DFT results

Nb10MnRe in I4/mmm; r²SCAN; cell length a 4.553 Å; unit cell dimension c 19.78 Å; calculated density 9.479 g/cm3; ⟨dNN⟩ 2.785 Å
Pt2CuAl in I4/mmm; RPA@r2SCAN; E_f -0.74 eV per atom
PtCu3 in Pm-3m; r²SCAN; mean density of states in a window of roughly ±0.4 eV centred on EF 0.436 states/eV per atom; ω_max(Γ) of the simulation cell 248.6 1/cm
Hg2Zn3CdSe6 in P1; PBEsol; E_f -0.49 eV per atom
double perovskite strontium aluminum tantalate; r²SCAN; cell length a 7.794 Å; calculated density 6.721 g/cm3; ⟨dNN⟩ 2.089 Å; average nearest-neighbor distance around Sr (CN = 12) 2.756 Å; vs experiment: a = 7.791 Å (double perovskite)
Pd2PtAl3 in P4/mmm; r2SCAN+rVV10; E_f -0.92 eV per atom
LiIrAs2O6 in R3; HSE06 (remark: doubtful: it relaxed to a cell whose proportions differ from the given one's by over 8%); harmonic mean of the directional hole effective masses 3.515 m₀; polycrystalline shear modulus in the Voigt-Reuss-Hill approximation 22.75 GPa; Hill-averaged Young's modulus 56.20 GPa; stiffness matrix element C11 200.8 GPa; stiffness matrix element C12 80.79 GPa; stiffness matrix element C13 2.56 GPa
CsAu3S2 in P-3m1; PBEsol+D3(BJ) (remark: doubtful: it relaxed to a cell whose proportions differ from the given one's by over 8%); average volume per atom 25.2 Å^3/atom; vs experiment: volume 28.11 Å³/atom (diffraction)
Si7C in Pm, lattice parameters set to Ge7C values; HSE12s (remark: doubtful); theoretical minimum direct band gap 0.231 eV
Ir2RhCu in P4mm; r²SCAN; mean density of states in a window of roughly ±0.2 eV centred on EF 0.694 states/eV per atom; average electron speed at the Fermi level 4.996 10⁵ m/s; free-carrier plasma energy averaged over all directions 6.405 eV; intraband plasma frequency ωp (E ∥ ab) 6.688 eV; unscreened plasma frequency along c 5.797 eV; ⟨ρλ⟩ (orientational average) 7.097 10⁻¹⁶ Ω m²
BiSeO in I4/mmm; PBEsol; lowest zone-center optical phonon frequency (negative if imaginary) 53.23 1/cm
CuMoO4-III in P-1, -4.5% biaxial strain in the (010) plane; r²SCAN (remark: not the ground state); lowest zone-center optical phonon frequency (negative if imaginary) 121.4 1/cm
SnGe6C in P3m1, under uniaxial strain of +2.25% in the [0001] direction, other dimensions fixed; PBEsol (remark: without LO-TO splitting); highest-frequency Γ mode without LO–TO splitting 562 1/cm
Hf3S2Se3Te in P3m1, -2.4% (0001) biaxial strain; rVV10 (remark: without LO-TO splitting); highest-frequency Γ mode without LO–TO splitting 302 1/cm
Ba3La4Se9 in R3; r²SCAN (remark: without LO-TO splitting); highest-frequency Γ mode without LO–TO splitting 211 1/cm
Zr3AgZn2 in P4/mmm; MACE-MPA-0 (machine-learned potential) (remark: without LO-TO splitting); highest-frequency Γ mode without LO–TO splitting 177 1/cm
NaBaAgSnS4 in I-4; PBEsol+SOC (remark: doubtful: it includes the strain energy of another functional's geometry); E_f -0.99 eV per atom
CuYGe in P6_3mc; r²SCAN (remark: doubtful); average volume per atom 19.1 Å^3/atom
KAlS2 in R-3m; LDA; theoretical minimum direct band gap 3.090 eV
Hg3Zn3Se4Te2 in Cm, at 0.5 gigapascals; B1WC; theoretical bandgap energy 0.70 eV
Li2NaAuO in P4/mmm; PBEsol+D3 (remark: doubtful); CBM effective mass 0.28 m₀
Hf3AlN2 in Immm; HISS+SOC; average volume per atom 14.6 Å^3/atom
LaScSb in I4/mmm; PBEsol; mean density of states in a window of roughly ±0.2 eV centred on EF 1.469 states/eV per atom; polycrystalline shear modulus in the Voigt-Reuss-Hill approximation 32.16 GPa; Hill-averaged Young's modulus 83.34 GPa; stiffness matrix element C11 101.7 GPa; stiffness matrix element C12 54.54 GPa; stiffness matrix element C13 43.39 GPa
SrCaTe2 in R-3m; HSE06+BSE; index of refraction at 589 nm (excitons included) 2.838